First-principles data

Measurements on SeOF2 (Pca21) at ambient pressure find a volume of 16.44 Å³/atom (diffraction). PBEsol+D3 gives SeOF2 [No. 11] (at a pressure of 2 GPa) a mean atomic volume of 13.2 Å³/atom.
MACE-MPA-0 (machine-learned potential) gives the lanthanum ruthenium antimonide La3RuSb [No. 221] (remark: without LO-TO splitting) a highest Γ-point phonon frequency of 112 1/cm.
In the lab, unstrained Rh (Fm-3m) shows an electron–phonon coupling constant of 0.27 (empirical, from tunnelling, Tc and specific heat). In the lab, unstrained Rh (fcc, Fm-3m) shows a resistivity of 4.51 μΩ cm (293 K) and a resistivity of 4.7 μΩ cm (293 K). r²SCAN predicts that Rh [No. 194] ((0001) in-plane biaxial strain of +2%, no out-of-plane cell relaxation) has an e-ph resistivity at room temperature (I ∥ ab) of 10.70 μΩ-cm, a phonon-induced electrical resistivity in the c direction at room temperature of 9.757 μΩ-cm, a λe-ph of 0.525 and an electron mean free path at room temperature of 4.532 nm.
HSE gives Ti2NiGa intermetallic [No. 123] a mean atomic volume of 14.2 Å³/atom.